Computed values

compound & symmetry & case & experiment & theory & volume per atom [A^3/atom] \\
\hline
AlB2-type vanadium diboride & P6/mmm, No. 191 & at 15 GPa & VB2 (P6/mmm) at ambient pressure: volume 7.82 Å³/atom (diffraction) & PET-OMAD-S (machine-learned potential) & 7.3 \\
tetragonal Mg1 Pb2 S2 Se1 & I4/mmm, No. 139 & - & - & r2SCAN meta-GGA & 24.9 \\
omega-zirconium & P6/mmm, No. 191 & - & Zr (Im-3m): volume 23.72 Å³/atom (diffraction) & GGA-PBEsol & 22.2 \\
tetragonal Ca1 F1 Sb1 Zn1 & P4/nmm, No. 129 & - & - & GGA-PBEsol & 19.3 \\
trigonal C1 Hf1 N2 Zr2 & P3m1, No. 156 & - & - & r2SCAN meta-GGA & 12.2 \\
C15 TaV$_2$ & Fd$\bar{3}$m, No. 227 & - & volume 15.29 Å³/atom (diffraction) & r2SCAN meta-GGA & 15.0 \\
tetragonal C2 Si1 Ti1 & P$\bar{4}$m2, No. 115 & +2% biaxial strain in the (110) plane & - & BLYP & 12.4 \\
cristobalite-type boron arsenate & I$\bar{4}$, No. 82 & - & volume 11.26 Å³/atom (diffraction) & GGA-PBEsol & 11.6 \\
hexagonal Ca1 Pt5 & P6/mmm, No. 191 & - & - & WC & 18.0 \\
fluorite-type ScH2 & Fm-3m & - & volume 9.12 Å³/atom (diffraction) & r2SCAN meta-GGA & 9.0 \\
zinc-blende CdSe & F-43m & +2.4% biaxial strain in the (111) plane & unstrained CdSe (P63mc): volume 28.05 Å³/atom (diffraction) & GGA-PBEsol & 29.0 \\
orthorhombic Al6 Nb1 W1 & Cmmm, No. 65 & - & - & PW91 & 15.6 \\
L12 TiPd$_3$ & Pm$\bar{3}$m, No. 221 & - & volume 13.94 Å³/atom (diffraction) & MEAM (force field) & 14.9 \\
D022 titanium trialuminide & - & at 3 GPa & - & GGA-PBEsol & 15.2 \\
NaCl (common salt) & - & +1.5% biaxial strain in the (001) plane & unstrained NaCl (Fm-3m): volume 22.43 Å³/atom (298 K, diffraction) & GGA-PBEsol & 22.3 \\
trigonal Al2 Cu1 & P$\bar{3}$m1, No. 164 & - & Al2 Cu1 (I4/mcm): volume 14.96 Å³/atom (diffraction) & r2SCAN meta-GGA & 14.3 \\
tetragonal Se1 Te1 Zn2 & P$\bar{4}$m2, No. 115 & - & - & GGA-PBEsol & 25.1 \\
hcp zinc metal & - & at 5 GPa & Zn (P63/mmc) at ambient pressure: volume 15.21 Å³/atom (diffraction) & BLYP & 15.4 \\
tetragonal Mo2 Ta1 & I4/mmm, No. 139 & - & - & GGA-PBE & 16.5 \\
cubic Al1 Cu2 Ni1 & F$\bar{4}$3m, No. 216 & - & - & r2SCAN meta-GGA & 11.7 \\
trigonal dititanium carbide & R$\bar{3}$m, No. 166 & - & - & r2SCAN meta-GGA & 13.2 \\
cubic CdO (cadmium monoxide) & Fm$\bar{3}$m, No. 225 & - & volume 12.95 Å³/atom (diffraction) & DFT-LDA & 12.6 \\
tetragonal lanthanum carbide & - & +2.4% biaxial strain in the (001) plane & unstrained LaC2 (I4/mmm): volume 16.95 Å³/atom (diffraction) & WC & 17.4 \\
LiIO3 & P63 & - & volume 13.44 Å³/atom (diffraction) & SevenNet-0 (machine-learned potential) & 13.9 \\